Computed values

Q: What does DFT (PBE) give for Ga1 In1 N2 in P3m1, trigonal (-2.4% uniaxial strain along [1-100])?
A: The lattice constant a is 3.345 Å, the lattice constant c is 11.17 Å, the density is 6.418 g/cm³, the mean distance to the nearest neighbour is 2.027 Å, the shortest distance from Ga to its first shell of neighbours is 1.945 Å and the longest distance from Ga to its first shell of neighbours is 2.048 Å.

Task: estimate the PET-OMat-S (machine-learned potential) result for Fe3 Li4 Ni1 O8 in R-3m, rhombohedral (-2.4% biaxial strain in the (0001) plane).
Answer: volume 8.9 Å³ per atom

Q: What does B3LYP give for O1 Zn1 (+3% biaxial strain in the (0001) plane)?
A: The calculated band gap is 2.88 eV.
In the lab, unstrained O1 Zn1 (wurtzite, P63mc) shows a band gap of 3.37 eV.

Q: What does PBE+D3(BJ) give for Mo1 S3 Se1 W1 in P3m1, trigonal (+1.5% biaxial strain in the (0001) plane)?
A: The volume is 18.4 Å³ per atom.

Task: estimate the PBE+U result for As3 Co1 Cs1 O9 in P1, triclinic.
Answer: lattice constant a 7.145 Å, lattice constant b 7.152 Å and lattice constant c 10.43 Å

Q: What does MACE-MPA-0 (machine-learned potential) give for Ge2 Pb1 Sn1 in P-4m2, tetragonal?
A: The lowest optical phonon at the zone centre (negative if imaginary) is 37.73 cm⁻¹.

Task: estimate the DFT (PBEsol) result for K10N3Cl in P-6m2.
Answer: lattice constant c 5.392 Å, density 1.564 g/cm³ and mean distance to the nearest neighbour 2.871 Å

Task: estimate the optB86b-vdW result for 2H-WSe2 in P63/mmc (at 6 GPa).
Answer: volume 18.8 Å³ per atom
In the lab, WSe2 (P63/mmc) at ambient pressure shows a volume of 20.15 Å³/atom (diffraction).